| Formula | Symmetry | System | measured | Theory | Remark | Result |
|---|---|---|---|---|---|---|
| hexagonal chromium disilicide | - | Re dopant on a Cr site, 1-in-9 replacement | undoped CrSi2 (P6222): band gap 0.35 eV | r2SCANh | doubtful: the k-mesh, or the interpolation on it, may be too coarse | computed largest energy gap near the Fermi level 0.497 eV; computed HOMO-LUMO gap 0.000 eV; total magnetization of the cell 0.250 μB; maximum site-projected spin moment 0.444 μB |
| α-silicon nitride | P31c, No. 159 | neutral N vacancy defect (site 4 of 4), supercell of 28 atoms | undoped Si3N4 (P31c): optical gap 5.6 eV (powder, diffuse reflectance edge) | PBEsol | - | computed largest energy gap near the Fermi level 2.746 eV; computed HOMO-LUMO gap 0.000 eV |
| SnSi$_7$C$_8$ | Cm, No. 8 | N dopant on a C site (site 8 of 8), N doping level: 6.25% | - | LDA | - | computed largest energy gap near the Fermi level 0.966 eV; computed HOMO-LUMO gap 0.000 eV |
| Na2Si2Se5 | Cmcm | neutral Si vacancy (site 2 of 2), 36-atom cell | - | PBEsol | - | computed largest energy gap near the Fermi level 0.473 eV; computed HOMO-LUMO gap 0.473 eV |
| TlGaSSe | - | sheet | - | PBE+D3(BJ) | - | computed largest energy gap near the Fermi level 0.479 eV; computed HOMO-LUMO gap 0.479 eV |
| Ge$_3$C$_5$ | P-43m, No. 215 | - | - | PBE0@PBE | - | computed largest energy gap near the Fermi level 2.546 eV; computed HOMO-LUMO gap 2.546 eV |
| pyrochlore lanthanum dititanate | - | Nb dopant on a Ti site, 1-in-8 replacement | undoped La2Ti2O7 (monoclinic perovskite, P21): band gap 3.8 eV | PBEsol | doubtful: the moment doesn't fit the electron count, so bands are partly filled on this k-mesh | computed largest energy gap near the Fermi level 2.981 eV; computed HOMO-LUMO gap 0.000 eV |
| SnGe3Si2N8 | Pm | Al substituting for Ge (site 2 of 3), 1 in 6 | - | HSE06 | - | computed largest energy gap near the Fermi level 2.905 eV; computed HOMO-LUMO gap 0.000 eV; maximum site-projected spin moment 0.249 μB |
| scandium oxide | P-3m1, No. 164 | N dopant on an O site (6-fold site), N doping level: 5.56% | undoped Sc2O3 (bixbyite, Ia-3): band gap 6.3 eV | WC | - | computed largest energy gap near the Fermi level 2.688 eV; computed HOMO-LUMO gap 0.172 eV |
| GeSi3O8 | Cmmm | neutral O vacancy (site 3 of 3), 48-atom cell | - | HSE06 | - | computed largest energy gap near the Fermi level 3.923 eV; computed HOMO-LUMO gap 3.923 eV |
| CdMgTe$_2$ | P3m1, No. 156 | Sb dopant on a Te site (next to 1 Cd and 3 Mg), 1-in-18 replacement | - | r2SCAN | doubtful: the moment doesn't fit the electron count, so bands are partly filled on this k-mesh | computed largest energy gap near the Fermi level 1.557 eV; computed HOMO-LUMO gap 0.000 eV |
| germanium | P4$_3$2$_1$2, No. 96 | substitutional Si atom (site 1 of 2), 1-in-24 replacement | - | HSE06@PBE | - | computed largest energy gap near the Fermi level 0.835 eV; computed HOMO-LUMO gap 0.835 eV |
| CsCNS | Pnma, No. 62 | Sb dopant on a S site, Sb doping level: 12.5% | - | r2SCAN | - | computed largest energy gap near the Fermi level 2.529 eV; computed HOMO-LUMO gap 0.616 eV |
| Bi$_3$SbTe$_6$ | R3m, No. 160 | Hf dopant on a Bi site (site 2 of 3), 1-in-12 replacement | - | rVV10 | - | computed largest energy gap near the Fermi level 0.364 eV; computed HOMO-LUMO gap 0.000 eV |
| Hf$_2$ZrGeO$_8$ | P2/m, No. 10 | neutral antisite Zr on the Hf sublattice, supercell of 24 atoms | - | HSE06@PBE | - | computed largest energy gap near the Fermi level 4.386 eV; computed HOMO-LUMO gap 4.386 eV |
| ScInN$_2$ | C2/m, No. 12 | neutral antisite Sc on the In sublattice, supercell of 32 atoms | - | HSE06 | - | computed largest energy gap near the Fermi level 2.597 eV; computed HOMO-LUMO gap 2.597 eV |
| WSeTe | Pnnm, No. 58 | - | - | PBEsol | - | computed largest energy gap near the Fermi level 0.792 eV; computed HOMO-LUMO gap 0.792 eV |
| Li$_4$AgF$_5$ | R-3m, No. 166 | - | - | PBE | - | computed largest energy gap near the Fermi level 2.220 eV; computed HOMO-LUMO gap 2.220 eV |
| ScAl$_2$N$_3$ | P6$_3$mc, No. 186 | - | - | PBE | - | computed largest energy gap near the Fermi level 3.193 eV; computed HOMO-LUMO gap 3.193 eV |
| CuAu-ordered Ga2PAs | P-4m2 | - | GaP0.5As0.5 (alloy, F-43m): band gap 2.05 eV | PBE+D3(BJ) | - | computed largest energy gap near the Fermi level 1.079 eV; computed HOMO-LUMO gap 1.079 eV |
| Lu$_2$NbVO$_8$ | I-4, No. 82 | - | - | PBEsol | - | computed largest energy gap near the Fermi level 2.739 eV; computed HOMO-LUMO gap 2.739 eV |
| In$_5$AlN$_6$ | P3m1, No. 156 | - | - | r2SCAN+D3(BJ) | - | computed largest energy gap near the Fermi level 0.395 eV; computed HOMO-LUMO gap 0.395 eV |
| In$_3$Ga$_2$P$_2$As$_3$ | R3m, No. 160 | - | - | r2SCAN | - | computed largest energy gap near the Fermi level 0.331 eV; computed HOMO-LUMO gap 0.331 eV |
| GeSiO$_4$ | I-4, No. 82 | neutral interstitial H, -2% biaxial strain in the (001) plane, 30-atom supercell | - | PBEsol | - | computed largest energy gap near the Fermi level 3.219 eV; computed HOMO-LUMO gap 0.000 eV |